Simulation summary

SCAN run on SbBAs2 (P3m1, no. 156) finished: average DOS within approximately ±0.4 eV of the Fermi level = 0.267 states/eV per atom
PW91 run on Li2Pd (R3m, no. 160) finished: formation enthalpy = -0.3 eV/atom
DFT-PBEsol run on Sr2AlBiO6 (Fm-3m, no. 225), pressure: 6 GPa finished: theoretical energy band gap = 0.6 eV
DFT-PBE run on LuCu4Al8 (I4/mmm, no. 139), (001) in-plane biaxial strain of -0.5% finished: average DOS within approximately ±0.4 eV of the Fermi level = 0.272 states/eV per atom, elastic strain energy = 0.608 meV atom⁻¹, average in-plane stress (tensile positive) = -1.110 GPa
SevenNet-l3i5 (machine-learned potential) run on Sr2HfSnO6 (P4/mbm, no. 127) finished: average volume per atom = 14 Å³/atom
GFN1-xTB (tight binding) run on rock-salt TiC, pressure: 7.5 GPa (remark: without LO-TO splitting) finished: maximum zone-center phonon frequency (no LO-TO splitting) = 409 cm⁻¹
DFT-PBE run on HfCo3C2 (P6/mmm, no. 191), using the HfCo3B2 cell parameters finished: average DOS within approximately ±0.2 eV of the Fermi level = 0.677 states/eV per atom, largest local magnetic moment (spin contribution) = 0.000 μ_B
revPBE run on SnHfO4 (Cmmm, no. 65) finished: theoretical minimum direct energy gap = 2.239 eV
PET-MAD-S 1.6 (machine-learned potential) run on Bi-I finished: average volume per atom = 37 Å³/atom [expt.: volume 35.39 Å³/atom (diffraction)]
DFT-PBEsol run on Ag2CuSn (Pmn2_1, no. 31), pressure: 5 GPa finished: average DOS within approximately ±0.2 eV of the Fermi level = 0.243 states/eV per atom
optB88-vdW run on AuYH4 (Cmmm, no. 65) finished: average DOS within approximately ±0.2 eV of the Fermi level = 0.079 states/eV per atom
DFT-PBE run on LaScF6 (P-3m1) (remark: doubtful) finished: m_e* = 6.59 m_0